Computed values

Within HSE06+D3(BJ), a 2D slab of InGeS₃ (space group C2/m, No. 12) (1 layer thick) is found to have a calculated band-gap energy of 1.7 eV.
Within HISS, Ta₂NbW₆Al₃ (space group Immm, No. 71) (remark: doubtful: it relaxed to a cell whose proportions differ from the given one's by over 8%) is found to have a volume of 16 A^3/atom.
Within AM05, a neutral Pd vacancy in PdAl3 (space group Pnma) (32-atom cell) is found to have a D(E) averaged from about 0.4 eV below to about 0.4 eV above E_F of 0.308 states/eV per atom.
Within v2-sregTM, Na₂ZnO₂ (space group P2₁/c, No. 14) is found to have a calculated widest band gap in the vicinity of the Fermi level of 1.537 eV and a calculated gap between the highest occupied and lowest unoccupied levels of 1.537 eV.
A sheet of NpOI (space group P4/nmm) (1 layer) was studied in rVV10 (remark: doubtful), where its D(E) averaged from about 0.2 eV below to about 0.2 eV above E_F equals 1.280 states/eV per atom and its spin polarisation near the Fermi level equals 100 %.
Cl substituting for Se (site 4 of 4) in Se2F (space group P1) (6.25% Cl) was studied in HSE06+D3(BJ), where its calculated widest band gap in the vicinity of the Fermi level equals 0.961 eV, its calculated gap between the highest occupied and lowest unoccupied levels equals 0.787 eV, its total spin moment m_s of the cell equals 1 μB and its maximum site-projected spin moment equals 0.451 μB.
The (11-20) surface of YZrCu2Ga2 (space group P-6m2) (6.4 Å film) was studied in optB88-vdW (remark: doubtful: it includes the strain energy of another functional's geometry), where its surface formation energy equals 1.8 J/m2.
Within r2SCAN, Rb3NiF7 (space group P4/mbm) is found to have a lattice constant a of 7.923 Å and a unit-cell edge length c of 5.845 Å. Experimentally, it has a = 7.978, c = 5.857 Å (K3SiF7 type).
Within PBEsol, a Zn-for-Ge substitution (Zn_Ge) in tantalum digermanide (space group P3₂12, No. 153) (substituted fraction x = 1/18) (remark: doubtful: the average over energy may be far from the value at the Fermi level itself, and can even change the other way) is found to have a D(E) averaged from about 0.4 eV below to about 0.4 eV above E_F of 0.304 states/eV per atom.
Within HSE06, a (112̄0)-oriented surface of VB₃ (space group R3̄m, No. 166) (film thickness 7.3 Å) is found to have a D(E) averaged from about 0.2 eV below to about 0.2 eV above E_F of 0.201 states/eV per atom.
A neutral S monovacancy (V_S) (site 1 of 6) in HfZrPtS₆ (space group P3m1, No. 156) (36-atom simulation cell) was studied in rVV10 (remark: doubtful: the moment doesn't fit the electron count, so bands are partly filled on this k-mesh), where its total spin moment m_s of the cell equals 1.131 μB and its maximum site-projected spin moment equals 0.106 μB.
Within r2SCAN, Rh substituting for Nb in ferroelectric LiNbO3 (space group R3c) (1 in 8) is found to have a total spin moment m_s of the cell of 2 μB and a maximum site-projected spin moment of 0.916 μB.
Within PBEsol, B2 uranium antimonide is found to have a D(E) averaged from about 0.2 eV below to about 0.2 eV above E_F of 2.423 states/eV per atom, a mean magnitude of the group velocity on the Fermi surface of 1.200 10⁵ m/s, a spin polarisation near the Fermi level of 82.48 % and a maximum site-projected spin moment of 2.347 μB. Experimentally, USb (Fm-3m) has an ordered moment of 2.8 μB (for U).
The (001) surface of UPt (space group Cmcm) (4.0 Å film) was studied in LDA, where its surface formation energy equals 1.9 J/m2.
Pb substituting for In in InO (space group I4/mmm) (10% Pb) was studied in BEEF-vdW (remark: doubtful: the moment doesn't fit the electron count, so bands are partly filled on this k-mesh), where its total spin moment m_s of the cell equals 0.556 μB and its maximum site-projected spin moment equals 0.127 μB.
Within r2SCAN, a (1 1 0)-oriented surface of HfPd₂Ag (space group P4/mmm, No. 123) (film thickness 4.8 Å) is found to have an average nearest-neighbour interatomic distance of 2.658 Å, a geometric slab thickness excluding atomic radii of 2.736 Å and a shortest interatomic distance of 2.607 Å.
Within HSE06, Ge₃C₂ (space group Imm2, No. 44) is found to have a D(E) averaged from about 0.4 eV below to about 0.4 eV above E_F of 0.031 states/eV per atom.
CrTiHfN₃ (space group P3m1, No. 156) was studied in HSE03 (remark: not the ground state), where its maximum site-projected spin moment equals 2.340 μB.
A Ta-for-Cu substitution (Ta_Cu) in L12 PtCu₃ (substituted fraction x = 1/24) was studied in HSE06, where its D(E) averaged from about 0.4 eV below to about 0.4 eV above E_F equals 0.207 states/eV per atom.
Within PBEsol, K₂PdZnCdCl₈ (space group Cm, No. 8) (remark: doubtful) is found to have an effective mass of electrons of 2.82 mₑ.
Within PBEsol, Rh₂NiSe₆ (space group P1̄, No. 2) is found to have a D(E) averaged from about 0.4 eV below to about 0.4 eV above E_F of 0.424 states/eV per atom.
Within MS1, a neutral Pd antisite on the Ca site (Pd_Ca) in Ca₂Pd₂Si (space group Fdd2, No. 43) (30-atom simulation cell) is found to have a D(E) averaged from about 0.4 eV below to about 0.4 eV above E_F of 0.334 states/eV per atom.
Cr₄InAlC₂ (space group P6̄m2, No. 187) was studied in MACE-MPA-0 (machine-learned potential), where its formation energy equals -0.1 eV per atom.
A (112̄0)-oriented surface of Mg₄SeTe₃ (space group R3m, No. 160) (film thickness 4.5 Å) was studied in PBEsol, where its ionization potential (IP) equals 6.1 eV.
Within PBEsol, a neutral Sr antisite on the Sn site (Sr_Sn) in Sr₂Zn₆Sn₃ (space group P31m, No. 157) (33-atom simulation cell) is found to have a mean radial displacement of the defect's first coordination shell (positive outward) of 0.161 Å and a maximum host-atom displacement of 2.137 Å.
Zr substituting for Sb (next to 6 Se) in Sb2Se2Te (space group R3m) (1 in 14) was studied in optB86b-vdW, where its calculated widest band gap in the vicinity of the Fermi level equals 0.433 eV and its calculated gap between the highest occupied and lowest unoccupied levels equals 0.000 eV.
Within PBEsol, the (100) surface of Mg2Si (space group P4/nmm) (4.1 Å film) is found to have a work function Φ of 3.2 eV.
Hf substituting for Sc in ScCoNiGa (space group F-43m) (1 in 8) was studied in PBEsol, where its D(E) averaged from about 0.4 eV below to about 0.4 eV above E_F equals 0.663 states/eV per atom, its spin polarisation near the Fermi level equals 1.52 % and its maximum site-projected spin moment equals 0.534 μB.
Within r2SCAN, the (11-20) surface of Hf2Ta2C3 (space group R3m) (4.8 Å film) is found to have a D(E) averaged from about 0.2 eV below to about 0.2 eV above E_F of 0.692 states/eV per atom.
An In-for-Sn substitution (In_Sn) in Be₂Sn₂P₃As (space group C2, No. 5) (substituted fraction x = 1/8) was studied in HSE06 (remark: doubtful: it includes the strain energy of another functional's geometry), where its energy of substitution equals 0.6 eV.
Within r2SCAN, a (1 0 0)-oriented surface of TaCo₄Al₃ (space group I4/mmm, No. 139) (film thickness 8.2 Å) is found to have a D(E) averaged from about 0.2 eV below to about 0.2 eV above E_F of 0.428 states/eV per atom, a spin polarisation near the Fermi level of 11.90 % and a maximum site-projected spin moment of 1.158 μB.
Within LDA, a film with its surfaces parallel to the (110) planes of NbPt₄Pd₂ (≈11-Å-thick layer with the outermost Pd substituted by Au, indices in the ordered crystal's lattice basis) is found to have a work function Φ of 5.4 eV.